First-principles data

DFT (PBE) gives TiNb5N6 [Cmmm, no. 65] an E_form of -1.12 eV per atom. DFT (r2SCAN) predicts that Al4P3As [Cm, no. 8] (-2.4% uniaxial strain along [010]) has a distance from As to its farthest first-shell neighbor of 2.444 angstrom and a mean transverse normal strain of 0.582 %. DFT (LDA) predicts that I-AuBr (+1% biaxial strain in the (110) plane) (remark: doubtful: it relaxed to a cell whose proportions differ from the given one's by over 8%) has a V/N of 24.4 Å³/atom. In experiments on unstrained AuBr (I41/amd), the volume is 27.85 Å³/atom (diffraction). PET-OMAD-S (machine-learned potential) predicts that TiO2 [Fd-3m, no. 227] (-1.5% biaxial strain in the (110) plane) has an energy relative to the unstrained structure of 3.092 meV atom⁻¹ and an average in-plane stress (tensile positive) of -1.331 GPa. DFT (PBEsol) gives WGeSi [I4mm, no. 107] (+1.12% shear strain between [100] and [001]) an electronic DOS in a window of about ±0.2 eV centered on the Fermi energy of 0.161 states/eV per atom, a Fermi-surface average of v_F of 4.932 10⁵ m/s, an energy relative to the unstrained structure of 1.026 meV atom⁻¹ and a shear stress σ_s of 2.067 GPa. LAK predicts that CaF2-type CrO2 (remark: doubtful: it includes the strain energy of another functional's geometry) has an E_form of -1.91 eV per atom. In experiments on CrO2 (P42/mnm), the formation enthalpy is -582 kJ/mol (298 K). hybrid DFT (HSE06) gives Li2BiSbTe4 [Pmma, no. 51] (remark: doubtful: the step to a band edge, which was taken from another method's bands, may not hold here) a calculated direct band gap of 0.311 eV. PET-OMAD-S (machine-learned potential) gives Al2PAs [F-43m] a modulus of rigidity (Hill average) of 38.53 GPa, an aggregate Young's modulus Y (VRH) of 98.84 GPa, a highest phonon frequency at q = 0 for the cell used in the calculation of 410.8 1/cm and an energy difference ΔE with respect to the P-4m2 ordered configuration of 1.526 meV atom⁻¹. PET-OMat-S (machine-learned potential) gives PtCuAl4 [P4/mmm] (at 2.5 GPa) a V/N of 16.7 Å³/atom. DFT (LDA) gives Sn [Fm-3m, no. 225] a V/N of 26.0 Å³/atom. As measured, Sn (I41/amd) has a volume of 27.06 Å³/atom (298 K, diffraction). DFT (LDA) predicts that NbTaSi2 [P4/mmm, no. 123] has an electronic DOS in a window of about ±0.2 eV centered on the Fermi energy of 0.663 states/eV per atom and a Fermi-surface average of v_F of 5.493 10⁵ m/s. DFT (PBEsol) gives Pb4SSe2Te [C2/m, no. 12] (+1% uniaxial strain along [010]) a distance from Se to its farthest first-shell neighbor of 3.071 angstrom and a mean transverse normal strain of -0.325 %. DFT (PBE) gives LiZnPS4 [I-4, no. 82] a V/N of 22.0 Å³/atom. Experiment gives it a volume of 20.96 Å³/atom (diffraction). DFT (PBE) gives In2PdSn [P3m1] (remark: doubtful) a Fermi-surface average of v_F of 7.650 10⁵ m/s. DFT (PBE) predicts that K2PbSnCl6 [P4/mmm, no. 123] has a lattice constant a of 5.630 angstrom, a unit cell dimension c of 11.25 angstrom, a volumetric mass density of 2.872 g/cc and a mean nearest-neighbour distance of 3.022 angstrom. DFT (PBE) predicts that Ba2SrTi3O9 [P-3m1, no. 164] (-3% uniaxial strain along [11-20], other dimensions held) has a mean nearest-neighbour distance of 2.132 angstrom, a minimum distance from O to its nearest neighbors of 1.966 angstrom and a distance from O to its farthest first-shell neighbor of 2.010 angstrom.